CHGNet 0.3.0 (machine-learned potential) run on tetragonal zirconium oxide, uniaxial strain ε = -1% along [001] finished: volume = 11.6 Å³ per atom [measured: unstrained ZrO2 (P42/nmc): volume 11.13 Å³/atom (diffraction)]
EAM (force field) run on cubic Co2Zr (No. 227), under biaxial strain of +1.5% in the (001) plane finished: volume = 14.1 Å³ per atom [measured: unstrained Co2Zr (Fd-3m): volume 13.89 Å³/atom (diffraction)]
LDA run on cubic AsIn4N3 (No. 215) finished: volume = 17.9 Å³ per atom
rigid-ion Morse (force field) run on GeSi3O8 (Pmmm), -1.5% uniaxial strain along [001] finished: volume = 8.5 Å³ per atom
PBEsol run on SnTi2O6 (C2), +0.5% biaxial strain in the (001) plane finished: volume = 19.0 Å³ per atom
GFN1-xTB (tight binding) run on Ti (P6/mmm), at 2 GPa finished: volume = 18.0 Å³ per atom [measured: Ti (P63/mmc) at ambient pressure: volume 17.66 Å³/atom (diffraction)]
PBEsol run on monoclinic GeN8Si2Sn3 (No. 5), under biaxial strain of +0.75% in the (001) plane finished: volume = 12.4 Å³ per atom
PBEsol run on trigonal Nb2O6Sn (No. 164), pressurized to 4 GPa finished: volume = 11.0 Å³ per atom [measured: Nb2O6Sn (C2/c) at ambient pressure: volume 12.87 Å³/atom (diffraction)]
LDA run on 2H-Si0.5Ge0.5, uniaxial strain ε = +1.2% along [11-20] finished: volume = 20.7 Å³ per atom
MACE-MPA-0 (machine-learned potential) run on EuZn2As2 (P-3m1) finished: volume = 22.1 Å³ per atom
PBEsol run on Ga3PAsSb (Imm2), +1.2% uniaxial strain along [001] finished: volume = 23.7 Å³ per atom
PBE+D3(BJ) run on rock-salt CdS (Fm-3m) finished: volume = 19.8 Å³ per atom [measured: CdS (F-43m): volume 24.81 Å³/atom (diffraction)]
PBE run on rhombohedral yttrium monoaluminate (YAlO3) (No. 167) finished: volume = 10.4 Å³ per atom [measured: YAlO3 (P63/mmc): volume 12.34 Å³/atom (diffraction)]
PBE run on MgCd2ZnSe4 (I-4) finished: volume = 27.4 Å³ per atom
revPBE run on tetragonal NaSn (No. 123) finished: volume = 27.9 Å³ per atom [measured: NaSn (I41/acd): volume 29.73 Å³/atom (diffraction)]
PBEsol run on C15 HfV2 (Fd-3m) finished: volume = 15.8 Å³ per atom [measured: volume 16.97 Å³/atom (diffraction)]
r2SCAN run on tetragonal AlBi2O6Sc (No. 123), pressurized to 16 GPa finished: volume = 11.1 Å³ per atom
PBE+D3(BJ) run on monoclinic stannic chloride (SnCl4) (No. 13) finished: volume = 27.2 Å³ per atom
rev-vdW-DF2 run on monoclinic Ge3S2Se2Sn (No. 6), uniaxial strain ε = -1.2% along [010] finished: volume = 23.1 Å³ per atom
GFN1-xTB (tight binding) run on rhombohedral ordered Sn0.25Ge0.625Si0.125 (No. 160) finished: volume = 26.0 Å³ per atom
PBEsol run on orthorhombic nickel monosilicide (NiSi) (No. 59), uniaxial strain ε = +1% along [010] finished: volume = 11.3 Å³ per atom [measured: unstrained NiSi (Pnma): volume 12.10 Å³/atom (diffraction)]
LAK run on WZ indium(III) arsenide, under biaxial strain of +3% in the (0001) plane finished: volume = 31.5 Å³ per atom [measured: unstrained InAs (F-43m): volume 27.79 Å³/atom (diffraction)]
r2SCAN run on orthorhombic K2S5Si3Sr8 (No. 42), pressurized to 0.5 GPa finished: volume = 29.5 Å³ per atom
PW91 run on rock-salt SnTe (Fm-3m), at 1.5 GPa finished: volume = 31.6 Å³ per atom [measured: SnTe (Fm-3m) at ambient pressure: volume 31.55 Å³/atom (diffraction)]
PET-OMAD-S (machine-learned potential) run on monoclinic Al8In2P5Sb5 (No. 8), uniaxial strain ε = +4.5% along [010] finished: volume = 25.7 Å³ per atom
PET-MAD-S 1.6 (machine-learned potential) run on Cd3SSe2 (P-3m1) finished: volume = 22.0 Å³ per atom
PBE run on rhombohedral CdHgSTe (No. 160) finished: volume = 31.8 Å³ per atom
PET-OMAD-S+D3(BJ) (machine-learned potential) run on wurtzite magnesium telluride finished: volume = 32.0 Å³ per atom [measured: volume 33.00 Å³/atom (diffraction)]
PET-OMat-S (machine-learned potential) run on tetragonal GeSbScTe4 (No. 119) finished: volume = 30.8 Å³ per atom
PBE run on α-GeTe (R3m) finished: volume = 27.9 Å³ per atom [measured: GeTe (Fm-3m): volume 27.27 Å³/atom (diffraction)]
PBEsol run on cubic AgCs2F6Sc (No. 225) finished: volume = 17.7 Å³ per atom
rVV10 run on monoclinic AlGa2In3S3Se3 (No. 8) finished: volume = 26.4 Å³ per atom